DFT results

Cu₂GaTlS₄ (No. 82) was studied in MACE-MPA-0+D3(BJ) (machine-learned potential), where its Hill shear modulus equals 23.08 GPa, its Hill-averaged Young's modulus equals 62.60 GPa, its C11 equals 89.32 GPa, its C12 equals 62.25 GPa, its C13 equals 64.25 GPa and its C33 equals 92.02 GPa.

BiScO₃ (No. 161) was studied in PBEsol, where its volume equals 13 Å³/atom. Experimentally, BiScO3 (C2) has a volume of 13.73 Å³/atom (diffraction).

ScAlO3 (C2/c) (at 12 GPa) was studied in TPSS, where its conduction-band effective mass equals 2.05 m₀.

Within PBEsol, LaBiAl₂O₆ (No. 121) is found to have a volume of 11 Å³/atom.

Within r2SCAN+rVV10, HfNb₄N₅ (No. 71) is found to have an average DOS within approximately ±0.2 eV of the Fermi level of 0.337 states/eV per atom.

YAlB₂N₄ (No. 156) was studied in LDA, where its average DOS within approximately ±0.2 eV of the Fermi level equals 0.387 states/eV per atom.

Within PBE, CuAu-I Al₀.₅Ga₀.₅As (remark: without LO-TO splitting) is found to have a top zone-centre optical mode of 358 cm^-1.

C49 TiSi₂ (biaxial ε_∥ = +1.5%, (001) plane) was studied in PBEsol, where its maximum distance from Si to its first-shell neighbors equals 3.138 Å and its strain along the (001) plane normal equals -0.784 %.

Within PBEsol, a 2D sheet of SnSe is found to have an ionization potential (IP) of 4.1 eV.

Within LDA, a sheet of Tl2ClI (remark: doubtful) is found to have a CBM depth below vacuum of 3.0 eV.

Within PET-MAD-S 1.6 (machine-learned potential), a sheet of ZrPI (+3% biaxial strain in its plane) is found to have an E(ε) − E(0) of 17.42 meV/atom and a mean in-plane 2D stress (positive = tensile) of 1.975 N/m.

Within PBE, Mg2CdSbCl3 (P4/mmm) (on the lattice of Mg2CdAsCl3) is found to have a C33 of 152.1 GPa and a C44 of 21.22 GPa.

Within PBE, Sc₄AlGaN₆ (No. 12) (same cell size and shape as Sc₄AlInN₆) is found to have a calculated energy gap of 0.7 eV.

NaLaZr₂O₆ (No. 51) (ordered Pmma structure with 33% unlike-atom pairs) was studied in LAK (remark: doubtful: it includes the strain energy of another functional's geometry), where its ΔE vs. Imm2 order equals -28.85 meV/atom.

Within PBE+D3(BJ), Rb5PH2 (P4/mmm) (remark: doubtful) is found to have a c-axis length of 9.405 Å.

Within PBEsol, ordered CdS₀.₅Te₀.₅ (No. 160) (+2% axial strain in the [11̄00] direction) is found to have a strain averaged over the two transverse directions of -0.691 %.